Computed values

Cu5 S7 Si2 in #1, Ga substituting for Si (Ga_{Si}), 1 of 4 replaced | DFT-r2SCAN | density of states within about 0.4 eV of the Fermi level 0.465 states/eV per atom
WRh3 in P63/mmc, Fe substituting for W, 1 in 6 | DFT-PBEsol | density of states within about 0.4 eV of the Fermi level 0.758 states/eV per atom | spin polarisation near the Fermi level 8.01 % | net spin moment of the cell 4.283 μB | largest spin moment on one atom 3.152 μB
C2 Hf1 Nb2 in #12, Zr substituting for Hf (Zr_{Hf}), 1 of 7 replaced | DFT (LDA) | density of states within about 0.4 eV of the Fermi level 0.342 states/eV per atom
Cu2Sb-type manganese aluminum germanide | DFT (LDA) | density of states within about 0.4 eV of the Fermi level 0.465 states/eV per atom | spin polarisation near the Fermi level 2.97 % | largest spin moment on one atom 2.412 μB [measured: ordered moment = 1.4 μB (powder, for Mn, neutron diffraction)]
Al1 Pd6 Ta1 in #123, In substituting for Pd (In_{Pd}) (next to 4 Al and 8 Pd), 1 of 24 replaced | rev-vdW-DF2 | density of states within about 0.4 eV of the Fermi level 0.483 states/eV per atom
Bi1 Ca2 In1 N1 in #123 | DFT-PBEsol | density of states within about 0.4 eV of the Fermi level 0.224 states/eV per atom
Sb1 Sc3 Se2 in #15 | r²SCAN+SOC | density of states within about 0.4 eV of the Fermi level 0.534 states/eV per atom
tantalum disilicide in #153, Sc substituting for Ta (Sc_{Ta}), 1 of 9 replaced | DFT-r2SCAN | density of states within about 0.4 eV of the Fermi level 0.256 states/eV per atom
Ta1 W2 in #194 | BLYP | density of states within about 0.4 eV of the Fermi level 0.869 states/eV per atom
Ge1 Mg1 Rh4 Zn2 in #123, Ni substituting for Zn (Ni_{Zn}) (site 2 of 2), 1 of 8 replaced | r²SCAN+rVV10 | density of states within about 0.4 eV of the Fermi level 0.369 states/eV per atom | spin polarisation near the Fermi level -11.95 % | net spin moment of the cell 1.822 μB | largest spin moment on one atom 1.081 μB
Al in P31m | DFT-r2SCAN (remark: doubtful) | density of states within about 0.4 eV of the Fermi level 0.437 states/eV per atom
B2 Ca1 Pd1 Pt6 Sr2 in #2, neutral Pt vacancy defect (Vac_{Pt}), periodic cell with 36 atoms | v2-sregTM | density of states within about 0.4 eV of the Fermi level 0.260 states/eV per atom
Nb3Au in Pm-3n | HSEsol | density of states within about 0.4 eV of the Fermi level 1.021 states/eV per atom
Co7 Ge6 Zr4 in #229, Pb substituting for Ge (Pb_{Ge}), 1 of 12 replaced | r²SCAN+rVV10 | density of states within about 0.4 eV of the Fermi level 0.537 states/eV per atom
B4 Fe1 Nb1 in #191, neutral Nb vacancy defect (Vac_{Nb}), periodic cell with 24 atoms | HSEsol | density of states within about 0.4 eV of the Fermi level 0.256 states/eV per atom
barium silicide in #191, Cr substituting for Si (Cr_{Si}), 1 of 24 replaced | PBEsol+SOC | density of states within about 0.4 eV of the Fermi level 0.511 states/eV per atom | net spin moment of the cell 3.665 μB | largest spin moment on one atom 3.443 μB | largest orbital moment on one atom, in size 0.018 μB